First-principles data

Calculations on trigonal Ga1 N2 Sc1 (P3m1) ((0001)-plane biaxial strain: +2%, cell clamped out of plane) with DFT-r2SCAN (remark: doubtful) yield a mh* (harmonic average over directions) of 1.565 m0.
With RPBE, we obtain for tetragonal O4 Si1 Sn1 (I-4) (remark: doubtful) a mh* (harmonic average over directions) of 4.763 m0.
With DFT-PBEsol, we obtain for AlB2-type scandium diboride (5 GPa) (remark: without LO-TO splitting) an ω_max(Γ) of 796 cm^-1.
Calculations on tetragonal C4 Si3 Ti1 (P-4m2) (+2% biaxial strain parallel to (001)) with DFT (LDA) (remark: doubtful) yield a mh* (harmonic average over directions) of 0.683 m0.
Calculations on tetragonal Al1 B1 N2 (P-4m2) with DFT (LDA) yield a cell volume per atom of 7.9 Å^3/atom.
With GW (G0W0@PBE), we obtain for KH (Fm-3m) a calculated Eg of 6.11 eV.
Calculations on c-boron nitride with mBJ yield a calculated Eg of 5.80 eV. Experimentally, it has a band gap of 6.0 eV (cubic, uncertainty 0.5 eV, X-ray emission spectra).
With HSE06@PBE, we obtain for wurtzite CdSe (P63mc) a calculated minimum direct band gap of 1.450 eV. Measurements on it find a band gap of 1.7 eV (hexagonal).
Calculations on Hf2Pd (I4/mmm) with DFT-PBEsol yield a density of states within about 0.2 eV of the Fermi energy of 0.594 states/eV per atom, a Fermi-surface average of vF of 4.838 10⁵ m/s, a directionally averaged bare plasma frequency of 4.729 eV, a ħω_p,ab of 4.785 eV, an ωp ∥ c of 4.614 eV and a direction-averaged resistivity scaling figure of merit (ρ0λ) of 12.17 10⁻¹⁶ Ω m².
Calculations on cubic zinc oxide (F-43m) (ε_[110] = +2.4%, uniaxial) with DFT-r2SCAN yield an electron effective mass m* of 0.18 m0. As measured, unstrained ZnO (P63mc) has an electron mass of 0.27 m_e (mean value).
With PET-MAD-S 1.6 (machine-learned potential), we obtain for 2H-aluminum nitride (ε_[1-100] = -3%, uniaxial) a cell volume per atom of 10.2 Å^3/atom. Measurements on unstrained AlN (P63mc) find a volume of 10.43 Å³/atom (diffraction).
Calculations on hexagonal B8 Y1 Zr3 (P6/mmm) with PET-OMAD-S (machine-learned potential) yield an E_form of -0.97 eV atom⁻¹.